Calculated properties

| compound | symmetry | case | method | remark | result | measured |
|---|---|---|---|---|---|---|
| cubic BAs | F-43m | +4.5% uniaxial strain along [111] | PBEsol on HSE06 bands + SOC | - | spherically averaged electron mobility μn (300 K) 420.3 cm2/V·s; electron mobility along the stress direction at 300 K 593.8 cm2/V·s; average μe perpendicular to the stress direction at T = 300 K 333.5 cm2/V·s; 300 K hole mobility μp, avg. over crystal directions 4073 cm2/V·s; 300 K mobility of holes in the loading direction 1476 cm2/V·s; mean transverse hole mobility μh (⊥ loading axis, T = 300 K) 5372 cm2/V·s | - |
| ordered Sc0.5Ga0.5N | #156 | - | PBEsol on HSE06 bands + SOC | - | spherically averaged electron mobility μn (300 K) 676.6 cm2/V·s; electron mobility (⊥ c, 300 K) 836.3 cm2/V·s; 300 K electron mobility along the crystallographic c-axis 357.2 cm2/V·s; average electron mobility in the strained plane at 300 K 836.3 cm2/V·s; out-of-plane component of the electron mobility μn under in-plane strain (300 K) 357.2 cm2/V·s | - |
| AlB2N2P | I-4m2 | +1.2% biaxial strain in the (001) plane | PBEsol on HSE06 bands + SOC | - | spherically averaged electron mobility μn (300 K) 361.7 cm2/V·s; average electron mobility in the strained plane at 300 K 475.6 cm2/V·s; out-of-plane component of the electron mobility μn under in-plane strain (300 K) 133.8 cm2/V·s; 300 K hole mobility μp, avg. over crystal directions 137.9 cm2/V·s; mean mobility of holes parallel to the strained plane at 300 K 170.5 cm2/V·s; 300 K hole mobility in the direction normal to the strained plane 72.80 cm2/V·s | - |
| cadmium telluride | - | uniaxial [110] strain of +2.4% | PBEsol on HSE06 bands + SOC | - | spherically averaged electron mobility μn (300 K) 1288 cm2/V·s; electron mobility along the stress direction at 300 K 1295 cm2/V·s; average μe perpendicular to the stress direction at T = 300 K 1284 cm2/V·s; 300 K hole mobility μp, avg. over crystal directions 135.3 cm2/V·s; 300 K mobility of holes in the loading direction 86.81 cm2/V·s; mean transverse hole mobility μh (⊥ loading axis, T = 300 K) 159.6 cm2/V·s | unstrained CdTe (zinc blende, F-43m): hole mobility = 100 cm²/(V s) (approximate); unstrained CdTe (zincblende, F-43m): electron mobility = 1000 cm²/(V s) (300 K) |
| AlBPSb | P3m1 | +0.8% uniaxial strain along [0001] | PBEsol on HSE06 bands + SOC | - | spherically averaged electron mobility μn (300 K) 657.1 cm2/V·s; electron mobility along the stress direction at 300 K 837.2 cm2/V·s; average μe perpendicular to the stress direction at T = 300 K 567.0 cm2/V·s; 300 K hole mobility μp, avg. over crystal directions 1169 cm2/V·s; 300 K mobility of holes in the loading direction 421.4 cm2/V·s; mean transverse hole mobility μh (⊥ loading axis, T = 300 K) 1543 cm2/V·s | - |
| chalcopyrite-type LiPN2 | - | - | PBEsol on HSE06 bands + SOC | - | spherically averaged electron mobility μn (300 K) 282.3 cm2/V·s; electron mobility (⊥ c, 300 K) 281.1 cm2/V·s; 300 K electron mobility along the crystallographic c-axis 284.8 cm2/V·s; electron mobility along the stress direction at 300 K 281.1 cm2/V·s; average μe perpendicular to the stress direction at T = 300 K 282.9 cm2/V·s | - |
| ordered AlP0.5As0.5 | #115 | (001)-plane biaxial strain: +2% | PBEsol on HSE06 bands + SOC | - | spherically averaged electron mobility μn (300 K) 495.6 cm2/V·s; average electron mobility in the strained plane at 300 K 463.3 cm2/V·s; out-of-plane component of the electron mobility μn under in-plane strain (300 K) 560.2 cm2/V·s; 300 K hole mobility μp, avg. over crystal directions 256.4 cm2/V·s; mean mobility of holes parallel to the strained plane at 300 K 212.6 cm2/V·s; 300 K hole mobility in the direction normal to the strained plane 344.0 cm2/V·s | - |
| rock-salt MgS | Fm-3m | - | PBEsol on HSE06 bands + SOC | - | spherically averaged electron mobility μn (300 K) 141.8 cm2/V·s | - |
| InAlPAs | Pmm2 | -1% biaxial strain in the (001) plane | PBEsol on HSE06 bands + SOC | - | spherically averaged electron mobility μn (300 K) 372.3 cm2/V·s; average electron mobility in the strained plane at 300 K 305.8 cm2/V·s; out-of-plane component of the electron mobility μn under in-plane strain (300 K) 505.5 cm2/V·s; 300 K hole mobility μp, avg. over crystal directions 277.9 cm2/V·s; mean mobility of holes parallel to the strained plane at 300 K 315.8 cm2/V·s; 300 K hole mobility in the direction normal to the strained plane 202.1 cm2/V·s | - |
| BeTe | F-43m | -1% uniaxial strain along [111] | PBEsol on HSE06 bands + SOC | - | spherically averaged electron mobility μn (300 K) 463.2 cm2/V·s; electron mobility along the stress direction at 300 K 429.4 cm2/V·s; average μe perpendicular to the stress direction at T = 300 K 480.1 cm2/V·s; 300 K hole mobility μp, avg. over crystal directions 865.0 cm2/V·s; 300 K mobility of holes in the loading direction 1406 cm2/V·s; mean transverse hole mobility μh (⊥ loading axis, T = 300 K) 594.8 cm2/V·s | unstrained BeTe (zincblende, F-43m): hole mobility = 20 cm²/(V s) (298 K) |
| Mg2ZnO3 | #139 | (001)-plane biaxial strain: +1.5% | PBEsol on HSE06 bands + SOC | - | spherically averaged electron mobility μn (300 K) 233.7 cm2/V·s; average electron mobility in the strained plane at 300 K 234.5 cm2/V·s; out-of-plane component of the electron mobility μn under in-plane strain (300 K) 232.1 cm2/V·s | - |
| indium(III) nitride | - | (0001)-plane biaxial strain: +2.4% | PBEsol on HSE06 bands + SOC | - | spherically averaged electron mobility μn (300 K) 5149 cm2/V·s; average electron mobility in the strained plane at 300 K 5626 cm2/V·s; out-of-plane component of the electron mobility μn under in-plane strain (300 K) 4196 cm2/V·s; 300 K hole mobility μp, avg. over crystal directions 78.99 cm2/V·s; 300 K hole mobility in the direction normal to the strained plane 138.7 cm2/V·s | unstrained InN (wurtzite, P63mc): electron mobility = 3200 cm²/(V s), hole mobility = 30 cm²/(V s) (300 K) |
| MgGeN2 | R3m | +0.75% biaxial strain in the (0001) plane | PBEsol on HSE06 bands + SOC | - | spherically averaged electron mobility μn (300 K) 870.0 cm2/V·s; average electron mobility in the strained plane at 300 K 961.6 cm2/V·s; out-of-plane component of the electron mobility μn under in-plane strain (300 K) 686.7 cm2/V·s | - |
| indium(III) phosphide | - | uniaxial [001] strain of -3% | PBEsol on HSE06 bands + SOC | - | spherically averaged electron mobility μn (300 K) 3668 cm2/V·s; electron mobility along the stress direction at 300 K 3779 cm2/V·s; average μe perpendicular to the stress direction at T = 300 K 3613 cm2/V·s; 300 K hole mobility μp, avg. over crystal directions 402.0 cm2/V·s; 300 K mobility of holes in the loading direction 622.4 cm2/V·s; mean transverse hole mobility μh (⊥ loading axis, T = 300 K) 291.8 cm2/V·s | unstrained InP (F-43m): electron mobility = 5400 cm²/(V s) (300 K, handbook's upper value for pure samples), hole mobility = 200 cm²/(V s) (300 K, handbook's upper value for pure samples) |
| zinc blende beryllium selenide | - | uniaxial [110] strain of -1.2% | PBEsol on HSE06 bands + SOC | - | spherically averaged electron mobility μn (300 K) 594.5 cm2/V·s; electron mobility along the stress direction at 300 K 519.3 cm2/V·s; average μe perpendicular to the stress direction at T = 300 K 632.1 cm2/V·s; 300 K hole mobility μp, avg. over crystal directions 372.9 cm2/V·s; 300 K mobility of holes in the loading direction 622.9 cm2/V·s; mean transverse hole mobility μh (⊥ loading axis, T = 300 K) 247.9 cm2/V·s | - |
| ordered Sc0.5Al0.5N | #115 | (001)-plane biaxial strain: -0.8% | PBEsol on HSE06 bands + SOC | doubtful | spherically averaged electron mobility μn (300 K) 265.8 cm2/V·s; average electron mobility in the strained plane at 300 K 284.4 cm2/V·s; out-of-plane component of the electron mobility μn under in-plane strain (300 K) 228.7 cm2/V·s; 300 K hole mobility μp, avg. over crystal directions 55.14 cm2/V·s; mean mobility of holes parallel to the strained plane at 300 K 31.80 cm2/V·s; 300 K hole mobility in the direction normal to the strained plane 101.8 cm2/V·s | - |
| CdZnSSe | #160 | - | PBEsol on HSE06 bands + SOC | - | spherically averaged electron mobility μn (300 K) 551.4 cm2/V·s; electron mobility (⊥ c, 300 K) 546.4 cm2/V·s; 300 K electron mobility along the crystallographic c-axis 561.6 cm2/V·s; 300 K hole mobility μp, avg. over crystal directions 56.11 cm2/V·s; basal-plane μp at 300 K 68.06 cm2/V·s; hole mobility parallel to c at T = 300 K 32.23 cm2/V·s | - |
| zinc(II) oxide | - | (0001)-plane biaxial strain: -1% | PBEsol on HSE06 bands + SOC | - | spherically averaged electron mobility μn (300 K) 310.7 cm2/V·s; average electron mobility in the strained plane at 300 K 327.2 cm2/V·s; out-of-plane component of the electron mobility μn under in-plane strain (300 K) 277.8 cm2/V·s | unstrained ZnO (adamantine, P63mc): electron mobility = 200 cm²/(V s) (300 K, Hall mobility) |
| germanium carbide | #166 | uniaxial [0001] strain of +1.2% | PBEsol on HSE06 bands + SOC | doubtful | spherically averaged electron mobility μn (300 K) 474.3 cm2/V·s; electron mobility along the stress direction at 300 K 632.4 cm2/V·s; 300 K hole mobility μp, avg. over crystal directions 532.3 cm2/V·s; 300 K mobility of holes in the loading direction 98.99 cm2/V·s; mean transverse hole mobility μh (⊥ loading axis, T = 300 K) 749.0 cm2/V·s | - |
| zinc silicon nitride | #156 | (10-10)-plane biaxial strain: +1% | PBEsol on HSE06 bands + SOC | - | spherically averaged electron mobility μn (300 K) 455.8 cm2/V·s; average electron mobility in the strained plane at 300 K 449.7 cm2/V·s; out-of-plane component of the electron mobility μn under in-plane strain (300 K) 468.0 cm2/V·s; 300 K hole mobility μp, avg. over crystal directions 37.07 cm2/V·s; mean mobility of holes parallel to the strained plane at 300 K 19.51 cm2/V·s; 300 K hole mobility in the direction normal to the strained plane 72.20 cm2/V·s | - |
| AlBN2 | #156 | uniaxial [1-100] strain of -2.25% | PBEsol on HSE06 bands + SOC | - | spherically averaged electron mobility μn (300 K) 132.3 cm2/V·s; electron mobility along the stress direction at 300 K 100.2 cm2/V·s; average μe perpendicular to the stress direction at T = 300 K 148.4 cm2/V·s; 300 K hole mobility μp, avg. over crystal directions 28.14 cm2/V·s; 300 K mobility of holes in the loading direction 51.48 cm2/V·s; mean transverse hole mobility μh (⊥ loading axis, T = 300 K) 16.46 cm2/V·s | - |
| BeZnS2 | #115 | uniaxial [001] strain of -2.4% | PBEsol on HSE06 bands + SOC | - | spherically averaged electron mobility μn (300 K) 102.6 cm2/V·s; electron mobility along the stress direction at 300 K 49.47 cm2/V·s; average μe perpendicular to the stress direction at T = 300 K 129.2 cm2/V·s; 300 K hole mobility μp, avg. over crystal directions 88.88 cm2/V·s; 300 K mobility of holes in the loading direction 89.88 cm2/V·s; mean transverse hole mobility μh (⊥ loading axis, T = 300 K) 88.38 cm2/V·s | - |
| antifluorite Li2S | Fm-3m | +2.4% biaxial strain in the (111) plane | PBEsol on HSE06 bands + SOC | - | spherically averaged electron mobility μn (300 K) 109.1 cm2/V·s; average electron mobility in the strained plane at 300 K 107.2 cm2/V·s; out-of-plane component of the electron mobility μn under in-plane strain (300 K) 113.1 cm2/V·s | - |
| rhombohedral aluminium carbide | #166 | (0001)-plane biaxial strain: +0.5% | PBEsol on HSE06 bands + SOC | - | spherically averaged electron mobility μn (300 K) 212.2 cm2/V·s; average electron mobility in the strained plane at 300 K 272.6 cm2/V·s; out-of-plane component of the electron mobility μn under in-plane strain (300 K) 91.37 cm2/V·s; 300 K hole mobility μp, avg. over crystal directions 22.14 cm2/V·s; mean mobility of holes parallel to the strained plane at 300 K 27.50 cm2/V·s; 300 K hole mobility in the direction normal to the strained plane 11.40 cm2/V·s | - |
| aluminum arsenide | - | - | PBEsol on HSE06 bands + SOC | - | spherically averaged electron mobility μn (300 K) 455.9 cm2/V·s; electron mobility along the stress direction at 300 K 455.9 cm2/V·s; average μe perpendicular to the stress direction at T = 300 K 455.9 cm2/V·s; 300 K hole mobility μp, avg. over crystal directions 188.5 cm2/V·s; 300 K mobility of holes in the loading direction 188.5 cm2/V·s; mean transverse hole mobility μh (⊥ loading axis, T = 300 K) 188.5 cm2/V·s | electron mobility = 180 cm²/(V s) (cubic, 300 K), hole mobility = 105 cm²/(V s) (300 K) |
| GaAlP2 | P-4m2 | +1% biaxial strain in the (001) plane | PBEsol on HSE06 bands + SOC | doubtful | spherically averaged electron mobility μn (300 K) 389.1 cm2/V·s; average electron mobility in the strained plane at 300 K 506.1 cm2/V·s; out-of-plane component of the electron mobility μn under in-plane strain (300 K) 155.2 cm2/V·s | - |
| ordered Sc0.5In0.5N | #156 | (0001)-plane biaxial strain: -2% | PBEsol on HSE06 bands + SOC | - | spherically averaged electron mobility μn (300 K) 665.1 cm2/V·s; average electron mobility in the strained plane at 300 K 785.8 cm2/V·s; out-of-plane component of the electron mobility μn under in-plane strain (300 K) 423.8 cm2/V·s; 300 K hole mobility μp, avg. over crystal directions 22.49 cm2/V·s; mean mobility of holes parallel to the strained plane at 300 K 33.46 cm2/V·s | - |
| ordered CdS0.5Te0.5 | #115 | (001)-plane biaxial strain: -0.75% | PBEsol on HSE06 bands + SOC | - | spherically averaged electron mobility μn (300 K) 671.8 cm2/V·s; average electron mobility in the strained plane at 300 K 672.9 cm2/V·s; out-of-plane component of the electron mobility μn under in-plane strain (300 K) 669.7 cm2/V·s; 300 K hole mobility μp, avg. over crystal directions 123.8 cm2/V·s; mean mobility of holes parallel to the strained plane at 300 K 154.2 cm2/V·s; 300 K hole mobility in the direction normal to the strained plane 63.22 cm2/V·s | - |
| cubic boron phosphide | - | uniaxial [111] strain of -1% | PBEsol on HSE06 bands + SOC | - | spherically averaged electron mobility μn (300 K) 1233 cm2/V·s; electron mobility along the stress direction at 300 K 1107 cm2/V·s; average μe perpendicular to the stress direction at T = 300 K 1297 cm2/V·s; 300 K hole mobility μp, avg. over crystal directions 2223 cm2/V·s; 300 K mobility of holes in the loading direction 4814 cm2/V·s; mean transverse hole mobility μh (⊥ loading axis, T = 300 K) 927.9 cm2/V·s | unstrained BP (sphalerite, low-temperature, F-43m): hole mobility = 70 cm²/(V s) (298 K); unstrained BP (zincblende, F-43m): electron mobility = 120 cm²/(V s) (300 K, drift mobility) |
| rock salt magnesium selenide | - | - | PBEsol on HSE06 bands + SOC | - | spherically averaged electron mobility μn (300 K) 146.1 cm2/V·s; 300 K hole mobility μp, avg. over crystal directions 23.82 cm2/V·s | - |
| zinc-blende SiGe | F-43m | - | PBEsol on HSE06 bands + SOC | - | spherically averaged electron mobility μn (300 K) 875.4 cm2/V·s; average electron mobility in the strained plane at 300 K 875.4 cm2/V·s; out-of-plane component of the electron mobility μn under in-plane strain (300 K) 875.4 cm2/V·s; 300 K hole mobility μp, avg. over crystal directions 1290 cm2/V·s; mean mobility of holes parallel to the strained plane at 300 K 1290 cm2/V·s; 300 K hole mobility in the direction normal to the strained plane 1290 cm2/V·s | - |
| In2AlN3 | #119 | - | PBEsol on HSE06 bands + SOC | - | spherically averaged electron mobility μn (300 K) 1435 cm2/V·s; electron mobility (⊥ c, 300 K) 1502 cm2/V·s; 300 K electron mobility along the crystallographic c-axis 1303 cm2/V·s; 300 K hole mobility μp, avg. over crystal directions 74.31 cm2/V·s; basal-plane μp at 300 K 76.40 cm2/V·s; hole mobility parallel to c at T = 300 K 70.14 cm2/V·s | - |